DFT results

Within PBEsol, NiPtIr2Ge4 (Pm, monoclinic) is found to have an average Ge-site bond length (8 nearest neighbors) of 2.622 Å. Within PBEsol, Ru2Pd2GeSi (P-6m2, hexagonal) is found to have a ΔEf of -0.22 eV/atom. MgCdSSe (Cm, monoclinic) was studied in HSE06@PBE, where its computed electronic band gap equals 2.53 eV. Al2B4N5Sb (Cm, monoclinic) was studied in r2SCAN+rVV10 (remark: doubtful: the cells may differ in a second way, such as a distortion that only some of them made, so their differences needn't come from the stated change), where its electronic density of states near the Fermi level (within about 0.4 eV) equals 0.080 states/eV per atom. Within PET-MAD-S 1.6 (machine-learned potential), epsilon-FeSi (+2% biaxial strain in the (111) plane) (remark: without LO-TO splitting) is found to have a highest-frequency Γ mode without LO–TO splitting of 460 cm^-1. When unstrained FeSi (cubic, P213) is measured, the highest zone-centre phonon is 466 cm⁻¹ (single crystal, 20 K, infrared reflectivity with Kramers-Kronig analysis). W4TaCN4 (P-6m2, hexagonal) (+2% biaxial strain in the (0001) plane) was studied in PBE, where its volume per atom equals 10.8 Å³/atom. chalcopyrite SnZnAs2 (I-42d, tetragonal) (at 1.5 GPa) was studied in PBE, where its volume per atom equals 25.6 Å³/atom. Experiment gives SnZnAs2 (I-42d) at ambient pressure a volume of 25.04 Å³/atom (diffraction). Within LDA, PdNi (Pm-3m) (remark: doubtful: it includes the strain energy of another functional's geometry) is found to have a ΔEf of 0.15 eV/atom. Within HSE06, a free-standing 2D crystal of ZnCdBr4 (on the lattice of CdZnCl4) is found to have an IP of 7.66 eV. Within PBEsol, Al2AgCo (P4/mmm, tetragonal) is found to have a magnetic moment per atom of 0.13 μB per atom. GeSi5N8 (Pm, monoclinic) (-0.75% biaxial strain in the (100) plane) was studied in HSE06@PBE, where its computed minimum vertical band gap equals 6.004 eV. Within PBEsol, MgCaOS (R3m, rhombohedral) is found to have an average electron effective mass of 0.34 m_0. Within PET-OMat-S (machine-learned potential), GaInSb2 (Cm, monoclinic) is found to have a volume per atom of 33.3 Å³/atom. Within LDA, orthorhombic NiGe (Pnma, orthorhombic) is found to have an electronic density of states near the Fermi level (within about 0.2 eV) of 0.295 states/eV per atom. Within rigid-ion Morse (force field), SnGeO4 (I-4m2) (+2.4% uniaxial strain along [001]) is found to have a strain energy of 3.416 meV per atom and a longitudinal stress in uniaxial tension (+) or compression (−) of 3.814 GPa. Within PET-MAD-S 1.6 (machine-learned potential), GeSi4C5 (P3m1, trigonal) is found to have a ΔEf of -0.19 eV/atom.